{"formula": "Sr2RhSbO6", "sg": "R-3", "xc": "r2SCAN meta-GGA", "atomic volume [Å³/atom]": 12.6}
{"formula": "Na7P5O16", "sg": "C2/c", "xc": "r2SCAN+rVV10", "atomic volume [Å³/atom]": 14.0}
{"formula": "LiHg3", "sg": "P63/mmc", "xc": "r2SCAN+rVV10", "atomic volume [Å³/atom]": 20.5}
{"formula": "YBiCu2S4", "sg": "P3m1", "xc": "r2SCAN meta-GGA", "atomic volume [Å³/atom]": 20.9}
{"formula": "ReBe3", "sg": "Pm-3m", "xc": "r2SCAN meta-GGA", "atomic volume [Å³/atom]": 9.6}
{"formula": "CaCu4Al", "sg": "Cmmm", "xc": "DFT (PBEsol)", "atomic volume [Å³/atom]": 15.1}
{"formula": "Bi2HgSe2Cl4", "sg": "Pnnm", "xc": "r2SCAN meta-GGA", "atomic volume [Å³/atom]": 27.6}
{"formula": "TaOI2", "sg": "Pmmn", "xc": "r2SCAN+rVV10", "atomic volume [Å³/atom]": 26.9, "experiment": "TaOI2 (C2/m): volume = 26.61 Å³/atom (293 K, diffraction)"}
{"formula": "RbCa2Nb3O10", "sg": "P4/mmm", "xc": "r2SCAN meta-GGA", "atomic volume [Å³/atom]": 14.4, "experiment": "volume = 13.88 Å³/atom (298 K, diffraction)"}
{"formula": "CaPt3O4", "sg": "Pm-3n", "xc": "r2SCAN meta-GGA", "atomic volume [Å³/atom]": 12.2}
{"formula": "MgTi2CN2", "sg": "Immm", "xc": "r2SCAN meta-GGA", "atomic volume [Å³/atom]": 9.9}
{"formula": "LiCu2S2", "sg": "I4/mmm", "xc": "r2SCAN meta-GGA", "atomic volume [Å³/atom]": 16.5}